* Ga$_{13}$Ge$_{2}$ (#166), Cl on the Ga site ($\mathrm{Cl_{Ga}}$) (next to 2 Ge), 1 in 26: PET-MAD-S 1.6 (machine-learned potential) substitution energy E$_{sub}$ -1.4 eV
* wurtzite GaN (P63mc), (10-10) surface, 11.0 Å film: DFT (PBEsol) E$_{vac}$ − E$_{CBM}$ 4.1 eV; vs measured: electron affinity 4.06 eV ((10-10) face, scanning tunnelling spectroscopy in vacuum)
* AlAsGeSe (#123), (110) face, 10.9 Å film: DFT (PBE) surface energy γ 0.2 J m⁻²
* Se$_{4}$SnTi (#156), neutral Ti self-interstitial ($\mathrm{Ti_{i}}$), 24-atom cell, from the pure elements: MACE-MPA-0 (machine-learned potential) (remark: doubtful: it includes the strain energy of another functional's geometry) ΔE$_{f}$ -2.1 eV
* GeMgP$_{2}$ (#122), neutral vacant P site ($\mathrm{Vac_{P}}$), 32-atom cell, from the pure elements: DFT (PBEsol) (remark: doubtful: it includes the strain energy of another functional's geometry) ΔE$_{f}$ 2.1 eV
* Ba$_{5}$Ge$_{3}$ (#130), neutral Ge self-interstitial ($\mathrm{Ge_{i}}$), 32-atom cell, Ba-rich: DFT (PBEsol) ΔE$_{f}$ 1.5 eV
* η2-AlCu, (100) face, 15.9 Å film: DFT (r2SCAN) N(E) within ~0.2 eV of E$_{F}$ 0.225 states/eV per atom
* CdO (#225), (110) face, 6.6 Å film: BLYP N(E) within ~0.2 eV of E$_{F}$ 0.204 states/eV per atom
* AlLuNiRe (#216), (110) face, 6.7 Å film: DFT (PBEsol) WF 3.9 eV
* ordered Ga$_{0.5}$Al$_{0.5}$N (#6): DFT (PBEsol) lattice parameter along the a axis 5.067 Å, b 2.925 Å, cell length c 7.168 Å
* β-AuTi$_{3}$ (#223): DFT (PBEsol) N(E) within ~0.4 eV of E$_{F}$ 1.090 states/eV per atom
* ordered In$_{0.25}$Ga$_{0.75}$Se$_{0.75}$S$_{0.25}$ (#156), Cd on the Ga site ($\mathrm{Cd_{Ga}}$) (site 1 of 3), 16.7% Cd: vdW-DF-C09 (remark: doubtful: a missing or small moment may come from starting with too little spin, or none) net magnetic moment of the simulation cell (spin only) 0.000 Bohr magnetons, maximum site-projected spin moment 0.000 Bohr magnetons
* SiGe (P-3m1), Pb substituting for Ge (site 2 of 3), 16.7% Pb: GFN1-xTB (tight binding) calculated energy of the lowest unoccupied state relative to the highest occupied state 0.000 eV
* Cd3SSeTe (P3m1): MS2 (remark: doubtful: it includes the strain energy of another functional's geometry) E$_{form}$ -0.5 eV atom⁻¹
* FeLiP (#129), neutral vacant P site ($\mathrm{Vac_{P}}$), 24-atom cell: DFT (PBEsol) mean radial shift ⟨Δr⟩ of the defect's first neighbours (negative if inward) -0.126 Å, maximum displacement of a host atom from its unrelaxed position 0.126 Å
* 2H-SSeW (#186), free-standing 2D crystal, 3 layers: rSCAN calculated energy band gap 0.4 eV; vs measured: SSeW (P3m1): optical gap 1.89 eV (film, 1 layer, 4 K, reflectance contrast and photoluminescence)